We ran HSE06 on ZrPtCuAl (F-43m) and found that its DOS near EF (about ±0.2 eV) is 0.199 states/eV per atom, its avg. Fermi velocity vF is 4.120 10⁵ m/s, its GH is 36.45 GPa, its Young's modulus E in the Hill approximation is 101.8 GPa, its elastic stiffness coefficient c11 is 196.6 GPa and its elastic stiffness coefficient c12 is 148.3 GPa.

We ran optB88-vdW on Sn2Se (P63/mmc) and found that its atomic volume is 27.3 Å³ per atom.

When WRh7 (Fm-3m) is calculated with PET-MAD-S 1.6 (machine-learned potential) (remark: without LO-TO splitting), the maximum zone-center phonon frequency (no LO-TO splitting) is 236 1/cm.

We ran HLE17 on Al5P2As2Sb (Imm2) and found that its computed minimum direct band gap is 1.942 eV.

When BaAgSeF (P4/nmm) is calculated with HSE06, the computed minimum direct band gap is 2.270 eV.

When layered perovskite Sr2VO4 (+1% (001) biaxial strain) is calculated with r2SCAN+SOC, the DOS near EF (about ±0.2 eV) is 0.329 states/eV per atom, the largest atomic spin magnetic moment is 0.993 μ_B and the max. abs. orbital moment on a single atom is 0.029 μ_B.

When W3Zn2CdMg6 (Fmmm) is calculated with r²SCAN, the heat of formation is 0.58 eV per atom.

We ran DD-r2SCANH on AlGaSb2O8 (P2) (-1% (001) biaxial strain) and found that its computed minimum direct band gap is 5.052 eV.

When AcSCl (F-43m) (+1% (111) biaxial strain) is calculated with GGA-PBEsol, the static dielectric constant is 12.4.

We ran WC on A15 V3Si and found that its DOS near EF (about ±0.2 eV) is 1.557 states/eV per atom.

When α-PbO2-type GeO2 (Pbcn) (-0.75% biaxial strain in the (001) plane) is calculated with WC, the computed minimum direct band gap is 2.110 eV. When unstrained GeO2 (rutile, P42/mnm) is measured, the band gap is 4.68 eV (10 K, optical absorption).

We ran DD-r2SCANH on ordered Sn0.75Ge0.25O2 (Pmmm) and found that its computed minimum direct band gap is 3.905 eV.

When BaGe3Si (I4mm) is calculated with HSE06, the DOS near EF (about ±0.2 eV) is 0.388 states/eV per atom.

We ran r²SCAN on Ta2Nb3CN4 (P3m1) (lattice parameters set to Ta2W3CN4 values) and found that its computed Eg is 0.00 eV.

We ran r2SCAN+D4 on CaMg3As2N6 (P1) and found that its me* is 0.30 m0.

We ran BLYP on Ca2Al3 (Immm) and found that its heat of formation is -0.38 eV per atom.

When SrCa2S3 (P-3m1) is calculated with mBJ, the direction-averaged hole mass mh (harmonic mean) is 0.658 m0.

When Ni2Cu3 (C2/m) is calculated with r2SCAN+rVV10, the atomic volume is 10.8 Å³ per atom.

When BaSr3Ca4Sn4 (Pm) is calculated with HSE06, the heat of formation is -0.75 eV per atom.

When Ta5VCN5 (P3m1) is calculated with LDA, the DOS near EF (about ±0.4 eV) is 0.300 states/eV per atom.

We ran PET-MAD-S 1.6 (machine-learned potential) on TaNbInC (P-6m2) and found that its heat of formation is -0.51 eV per atom.

When BaAu2GeTe4 (I222) is calculated with HSE06, the bulk modulus B0 is 22 GPa.

We ran vdW-DF-cx on CoPt2Ni (P-1) and found that its magnetic moment is 0.77 μ_B/atom.

When Hf2TiSiO8 (I-4m2) is calculated with r2SCAN0 (remark: doubtful: it includes the strain energy of another functional's geometry), the excess enthalpy over a mechanical mixture of I41/amd HfSiO4 and I41/amd HfTiO4 is 11.77 meV/atom.

When VMnGa2 (F-43m) (lattice parameters set to VMnAl2 values) is calculated with r²SCAN (remark: doubtful), the average distance from each atom to its closest neighbor is 2.545 Å and the average nearest-neighbor distance at the 8-coordinate Ga site is 2.545 Å.

We ran MACE-MPA-0 (machine-learned potential) on In6AlN6Sb (R3m) and found that its elastic stiffness coefficient c44 is 12.78 GPa, its polycrystalline Poisson's ratio ν (Hill average) is 0.310, its polycrystalline longitudinal sound velocity is 3.833 km/s, its polycrystalline transverse sound velocity is 2.012 km/s and its θD^el is 254.4 K.

When FrK2F3 (P-3m1) (+1.2% uniaxial strain along [0001]) is calculated with r²SCAN, the lattice parameter a is 3.954 Å, the c lattice constant is 9.806 Å, the density ρ is 4.479 g cm⁻³, the average distance from each atom to its closest neighbor is 2.763 Å, the shortest F–X distance (X in the first shell) is 2.713 Å and the distance from F to its farthest first-shell neighbor is 3.015 Å.

We ran GGA-PBEsol on In4AlP4As (Imm2) and found that its atomic volume is 24.8 Å³ per atom.

When SrAlGaSe4 (Ama2) (lattice parameters set to BaAlGaSe4 values) is calculated with HSE06, the computed minimum direct band gap is 3.497 eV.

When Pt7In (Fm-3m) is calculated with mBEEF, the atomic volume is 15.1 Å³ per atom.

When ordered Rb0.5Na1.5Te (P-3m1) (lattice parameters set to RbAg3Te2 values) is calculated with GGA-PBEsol (remark: without LO-TO splitting), the maximum zone-center phonon frequency (no LO-TO splitting) is 345 1/cm.

We ran WC on Sb4GaNAs4 (I-4) (on the lattice of In4GaNAs4) and found that its DOS near EF (about ±0.2 eV) is 0.439 states/eV per atom.